DFT results

crystal & symmetry & experiment & method & atomic volume [A^3/atom] \\
\hline
LaBiO4 & P21/c & - & r2SCAN & 15 \\
NiAs-type magnesium telluride & - & MgTe (P63mc): volume = 33.00 Å³/atom (diffraction) & r2SCAN & 26 \\
Ti3Al2C2 & R-3m & - & r2SCAN & 13 \\
Ta11Ru6Hg2 & I4/mmm & - & r2SCAN & 17 \\
Ti3Re2AuHg & I4mm & - & r2SCAN & 16 \\
CsPbF3 & Pnma & CsPbF3 (Pm-3m): volume = 21.77 Å³/atom (diffraction) & HSE06 & 23 \\
Ni2SnSb & Pmmn & - & r²SCAN+rVV10 & 17 \\
LaBiGeO6 & P312 & - & r2SCAN & 14 \\
CdHfO3 (cadmium hafnate) & R3c & - & r2SCAN & 13 \\
K3(N3)S & Pnma & - & r²SCAN+rVV10 & 27 \\
Cs4KSnWO3F9 & Pm & - & r2SCAN & 20 \\
SrNiO2 & Pmmm & SrNiO2 (Cmcm): volume = 14.34 Å³/atom (diffraction) & r²SCAN+U & 13 \\